{"formula": "Zr₃Zn₂O", "sg": "P4₁32", "xc": "r2SCAN", "mass density [g/cm³]": 7.20, "ΔE vs. competing phases [meV/atom]": 57, "cohesive energy [eV/atom]": 4.94, "N(E_F) [per eV per atom]": 0.69}
{"formula": "Ti₃Co₄Ga", "sg": "R3̄m", "xc": "r2SCAN", "magnetic moment [Bohr magnetons per atom]": 0.38}
{"formula": "Tm₆Ni₂Si", "sg": "Immm", "xc": "r2SCAN", "width of the energy window where the principal components of Re ε differ in sign [eV]": 0.00, "CIELAB chroma C*_ab": 2, "perceptual lightness L*": 78, "a* value": 1, "CIE 1976 colour parameter b*": 2, "smallest principal plasma frequency ħω_p [eV]": 1.73}
{"formula": "CrSbS₃ (chromium antimony trisulfide)", "sg": "Pnma", "experiment": "band gap = 0.9 eV (resistivity against temperature)", "xc": "HSE06", "calculated direct gap E_g^dir [eV]": 2.10, "bandgap calculated with spin–orbit coupling (SOC) [eV]": 1.60}
{"formula": "PKU-5 (Al4B6O15)", "xc": "r2SCAN", "κ_lat along the highest-conductivity axis (T = 300 K, r²SCAN) [W/m-K]": 24.16}
{"formula": "V₄AlC₃ MAX phase", "xc": "linear response in r2SCAN", "electron-phonon coupling constant": 0.23}
{"formula": "CaSnO3", "sg": "Pnma", "xc": "HSE06", "calculated direct gap E_g^dir [eV]": 4.37}
{"formula": "LaSnBi", "sg": "Cmcm", "xc": "PBEsol", "shear modulus G [GPa]": 34, "Young's modulus of elasticity [GPa]": 86}
{"formula": "GdCo3B2", "sg": "P6/mmm", "experiment": "volume = 11.15 Å³/atom (diffraction)", "xc": "r2SCAN", "average volume per atom [Å³ per atom]": 10.9}
{"formula": "SnGe2O6", "sg": "C2/c", "xc": "r2SCAN", "average volume per atom [Å³ per atom]": 13.3}
{"formula": "(101) SiSeS surface", "sg": "C2/m", "xc": "r2SCAN+rVV10", "E_surf [J/m²]": 0.11}
{"formula": "Zr4Co2In4Sn", "sg": "Cmmm", "xc": "r2SCAN", "formation energy [eV/atom]": -0.39}
{"formula": "Ba2Rh2Sn", "sg": "C2/c", "xc": "r2SCAN, intrinsic part, bands filled at 300 K", "r2SCAN spin Hall conductivity with spin polarization parallel to the spin current [ħ/e S/cm]": 148, "spin Hall conductivity σ_SH from the r2SCAN meta-GGA [ħ/e S/cm]": 172}
{"formula": "SrAl₄O₇ (strontium dialuminate)", "sg": "C2/c", "xc": "r2SCAN", "remark": "without LO-TO splitting", "maximum zone-center phonon frequency (no LO-TO splitting) [1/cm]": 962}
{"formula": "CaCdZn2Se4", "sg": "I-4", "xc": "r2SCAN+rVV10", "BTE-calculated LTC along the a axis at 300 K using r2SCAN [W/m-K]": 2.06, "κ_L along b at 300 K (r2SCAN, phonon BTE) [W/m-K]": 2.06, "r2SCAN BTE lattice thermal conductivity along c at 300 K [W/m-K]": 1.64, "phonon mean free path at 50% cumulative lattice thermal conductivity at 300 K (BTE, r2SCAN) [nm]": 12.0, "r2SCAN-BTE orientationally averaged lattice thermal conductivity at 300 K in the isotopically pure limit [W/m-K]": 1.94, "relative weight of four-phonon processes in the scattering of heat-conducting phonons at 300 K (r2SCAN Boltzmann transport) [%]": 15.5}
{"formula": "La(CO₃)F (lanthanum carbonate fluoride)", "sg": "P6̄2m", "xc": "r2SCAN+rVV10", "average volume per atom [Å³ per atom]": 12.3}